| crystal | space group | system | theory | remark | atomic volume [Å³ per atom] | expt. |
|---|---|---|---|---|---|---|
| PNbSe4 | Cmmm | - | r²SCAN | - | 23.2 | - |
| trigonal lanthanum yttrium oxide | #156 | - | PBEsol | - | 14.7 | - |
| trigonal SnSi₂CGe₂ | #156 | under 8 GPa | PBEsol | - | 15.9 | - |
| CuCo2GaO4 | C2/m | +1.6% biaxial strain in the (100) plane | PET-MAD-S 1.6 (machine-learned potential) | - | 10.3 | - |
| BaZrO2 | R3m | -3% uniaxial strain along [0001] | PBE | - | 20.5 | - |
| GeSn5C2 | R3m | - | PBE | - | 23.1 | - |
| trigonal WSSe | #164 | - | PET-OMAD-S+D3(BJ) (machine-learned potential) | - | 17.7 | - |
| trigonal Pb₂SbI | #156 | - | PET-OMat-S (machine-learned potential) | - | 42.2 | - |
| α-cesium chloride | - | - | revPBE+D3 | - | 38.7 | volume = 34.84 Å³/atom (diffraction) |
| β-quartz silica | - | (101̄0) in-plane biaxial strain of +0.75% | PBE+D3(BJ) | - | 13.9 | unstrained SiO2 (P6222): volume = 13.23 Å³/atom (diffraction) |
| tetragonal MoOS | #129 | - | PBE+D3(BJ) | - | 13.5 | - |
| C14 Laves phase TiFe₂ | #194 | - | MACE-MPA-0 (machine-learned potential) | - | 12.9 | volume = 13.00 Å³/atom (diffraction) |
| cubic Mg₃Cu₃As₄ | #215 | - | PBE | - | 20.5 | - |
| Sr2HfPbO6 | P4/mmm | - | PBEsol | - | 14.4 | - |
| tetragonal Hf₂MnCo | #123 | P4/mmm ordering, 67% unlike pairs | PBEsol | - | 14.9 | - |
| trigonal ordered Cd₀.₅Zn₀.₅S | #156 | -1.2% axial strain in the [11̄00] direction | PET-OMat-S (machine-learned potential) | - | 23.0 | - |
| L12 Fe₃Pt | - | (001) in-plane biaxial strain of +2.4% | MACE-MPA-0 (machine-learned potential) | - | 13.1 | unstrained Fe3Pt (Pm-3m): volume = 12.97 Å³/atom (diffraction) |
| tetragonal titanium dioxide | #137 | - | CHGNet 0.3.0 (machine-learned potential) | - | 10.4 | TiO2 (P42/mnm): volume = 10.41 Å³/atom (diffraction) |
| monoclinic Sr₄NdMn₅O₁₅ | #12 | - | PBE+U | - | 11.6 | - |
| trigonal ordered Sc₀.₅Al₀.₅N | #156 | under 10 GPa | r²SCAN | - | 11.1 | - |
| hexagonal ScIn₂P₂As | #187 | under 3 GPa | PBE+D3(BJ) | - | 25.0 | - |
| trigonal Ru₄Ir | #164 | -1% axial strain in the [0001] direction | PBE | - | 13.8 | - |
| LaMoP3 | Ama2 | - | SevenNet-0 (machine-learned potential) | doubtful: it relaxed to a cell whose proportions differ from the given one's by over 8% | 23.5 | - |
| KLiTa2O6 | R3 | +0.75% biaxial strain in the (0001) plane | PBEsol | - | 12.5 | - |
| hexagonal FeNi | #187 | - | EAM (force field) | - | 11.3 | FeNi (P4/mmm): volume = 11.49 Å³/atom (diffraction) |
| rhombohedral HfSn₃O₈ | #166 | - | PBE | - | 15.6 | - |
| Ni2In-type Cu₂In | - | - | SevenNet-l3i5 (machine-learned potential) | - | 15.4 | - |
| In3GaSe4 | I422 | +2.4% biaxial strain in the (110) plane | PET-MAD-S 1.6 (machine-learned potential) | - | 28.0 | - |
| hexagonal ThZn₂ | #191 | - | PBEsol | - | 20.6 | volume = 21.71 Å³/atom (diffraction) |
| La4Bi2O3 | P-6m2 | - | PBE | - | 26.0 | - |
| 24R-silicon carbide | #160 | (0001) in-plane biaxial strain of +2% | PBEsol | - | 10.7 | unstrained SiC (24-layer polytype, R3m): volume = 10.37 Å³/atom (diffraction) |
| cubic aluminum arsenide | #205 | - | PBEsol | - | 21.0 | AlAs (F-43m): volume = 22.67 Å³/atom (diffraction) |